Q: What does DFT (PBE) give for Fe3CoAu2 (P3m1) (remark: doubtful: it includes the strain energy of another functional's geometry)?
A: The ΔEf is 0.24 eV atom⁻¹.

Task: estimate the BLYP result for rutile rhodium dioxide.
Answer: ΔEf -0.92 eV atom⁻¹
In experiments on it, the formation enthalpy is -245 kJ/mol (extrapolated from measurements at 850 to 1,050 K, at 298 K, from a solid-state electrochemical cell's emf).

Q: What does DFT (r2SCAN) give for Rb2As3 (Fmmm)?
A: The ΔEf is -0.56 eV atom⁻¹.

Task: estimate the PBE+D3(BJ) result for VSn2NbTe8 (P2/m).
Answer: ΔEf -0.17 eV atom⁻¹

Task: estimate the DFT (LDA) result for Sc2InGaAl2N6 (C2) (remark: doubtful: it includes the strain energy of another functional's geometry).
Answer: ΔEf -1.30 eV atom⁻¹

Task: estimate the optB88-vdW result for Hf2Mo3N5 (R-3m) (remark: doubtful: it includes the strain energy of another functional's geometry).
Answer: ΔEf -0.92 eV atom⁻¹

Q: What does DFT (r2SCAN) give for ordered Ta0.8Nb0.2N (P-6m2)?
A: The ΔEf is -1.36 eV atom⁻¹.

Task: estimate the SevenNet-l3i5 (machine-learned potential) result for TiNbAl2 (Amm2).
Answer: ΔEf -0.38 eV atom⁻¹